Crystal; Symmetry; Case; Method; Remark; Result; experimental value
Y3In2N5; R-3m, No. 166; -; MACE-MPA-0 (machine-learned potential); -; lowest optical phonon at the zone centre (negative if imaginary) 61.55 cm⁻¹; -
C; Fd-3m; -0.5% biaxial strain in the (001) plane; SCC-DFTB (tight binding); -; volume 5.6 Å³ per atom; unstrained C (Fd-3m): volume = 5.67 Å³/atom (323 K, diffraction)
ScZnTl; P6_3/mmc, No. 194; -; PBE; -; volume 21.0 Å³ per atom; -
Pb2TiNbO6; Pmm2, No. 25; -; r²SCAN; -; density of states within about 0.2 eV of the Fermi level 0.236 states/eV per atom; -
MoRu; P-6m2, No. 187; -; PBEsol; without LO-TO splitting; highest zone-center phonon 162 cm⁻¹; -
ordered Hf0.5Ti0.5O2; P-4m2, No. 115; -; r²SCAN; doubtful; electron effective mass 1.18 electron masses; -
AgAsSSe; P21/m; -; PBEsol; -; formation energy -0.09 eV per atom; -
Li4ZrS3O; Cmc2_1, No. 36; uniaxially strained by -1.6% along [100]; PBE; doubtful; electron effective mass 1.84 electron masses; -
LuNi2Si2; I4/mmm, No. 139; (001) plane strained biaxially by -2%; PET-MAD-S 1.6 (machine-learned potential); -; "energy relative to the unstrained cell 7.162 meV/atom; mean in-plane stress, positive in tension -4.148 GPa"; -
TaCoAl; Cmmm, No. 65; under an applied pressure of 1.5 GPa; MACE-MPA-0 (machine-learned potential); doubtful: it relaxed to a cell whose proportions differ from the given one's by over 8%; volume 14.1 Å³ per atom; -
ordered Hf0.5Zr0.5O2; P-4m2, No. 115; uniaxially strained by +1% along [100]; PET-OMAD-S (machine-learned potential); -; volume 11.0 Å³ per atom; -
ordered AlAs0.5Sb0.5; R3m, No. 160; (0001) plane strained biaxially by +1.5%; PBE+D3; -; "energy relative to the unstrained cell 4.727 meV/atom; mean in-plane stress, positive in tension 1.863 GPa"; -
PbSe; -; sheet, -1% biaxial strain in its plane; PBEsol; -; "hole mass (harmonic mean over directions) 0.103 m_e; energy relative to the unstrained cell 2.769 meV/atom; mean in-plane stress, positive in tension -0.913 N/m"; -
TiTa2NbCo8; R3m; -; r2SCAN+rVV10; doubtful: it includes the strain energy of another functional's geometry; formation energy -0.11 eV per atom; -
ordered Hf0.25Zr0.25Ti0.5O2; Pmm2, No. 25; -; MACE-MPA-0 (machine-learned potential); -; formation energy -3.22 eV per atom; -
ordered Sn0.5Ge0.5; F-43m, No. 216; -; r2SCAN+SOC; -; density of states within about 0.2 eV of the Fermi level 0.017 states/eV per atom; -
ordered Hf0.25Zr0.25Ti0.5N; Cmmm, No. 65; -; PET-OMAD-S (machine-learned potential); -; lowest optical phonon at the zone centre (negative if imaginary) 116.0 cm⁻¹; -
Rb2AgPO4; P21/m; -; PET-MAD-S 1.6 (machine-learned potential); -; volume 16.6 Å³ per atom; -
ordered LiCl0.75Br0.25; Cmmm, No. 65; uniaxially strained by -2% along [100]; revPBE; without LO-TO splitting; highest zone-center phonon 381 cm⁻¹; -
CdHg4Te5; I-4m2; -; PW91; -; formation energy -0.28 eV per atom; -
ordered HgS0.4Se0.4Te0.2; Imm2, No. 44; -; SevenNet-l3i5 (machine-learned potential); -; formation energy -0.16 eV per atom; -
Ti3VO8; Immm, No. 71; -; r²SCAN; doubtful: it includes the strain energy of another functional's geometry; formation energy -3.14 eV per atom; -
FeRu; Pm-3m, No. 221; -; PBE; -; magnetic moment 0.00 μB per atom; -
Fe2Pt2Ni3; I4/mmm, No. 139; -; MACE-MPA-0 (machine-learned potential); -; "shear modulus (Hill average) 82.15 GPa; Young's modulus (Hill average) 216.1 GPa; elastic constant C11 347.8 GPa; elastic constant C12 86.88 GPa; elastic constant C13 163.5 GPa; elastic constant C33 236.3 GPa"; -
ordered Ga0.125Al0.875As0.5Sb0.5; Cm, No. 8; (100) plane strained biaxially by -1.5%; optB88-vdW; -; hole mass (harmonic mean over directions) 0.214 m_e; -
WSeS; Cm; +1% biaxial strain in the (001) plane; PET-OMAD-S+D3(BJ) (machine-learned potential); -; volume 18.0 Å³ per atom; -
Ca2TaSnO6; P4/mmm, No. 123; -; PBE; -; volume 13.7 Å³ per atom; -
Mg2Pb; Fm-3m; at 2 GPa; PBE; -; density of states within about 0.2 eV of the Fermi level 0.090 states/eV per atom; -
BaScSiH; P-6m2, No. 187; -; PET-OMat-S (machine-learned potential); without LO-TO splitting; highest zone-center phonon 746 cm⁻¹; -
HfSiC2; P63mc; -; PBEsol; -; "density 7.373 g/cm³; mean distance to the nearest neighbour 1.956 Å; lattice constant a 3.309 Å; lattice constant c 21.91 Å; mean distance from the Hf site to its 4 nearest neighbours 2.118 Å"; -
MoSiC2; R3m, No. 160; -; r2SCAN+rVV10; doubtful: it includes the strain energy of another functional's geometry; formation energy 0.22 eV per atom; -
AlGa3As4; P1; Cm order with 42% unlike pairs; PBE0@PBE; -; theoretical band gap 2.15 eV; Ga0.75Al0.25As (alloy, F-43m): band gap = 1.81 eV (film, 300 K, direct, reflectivity)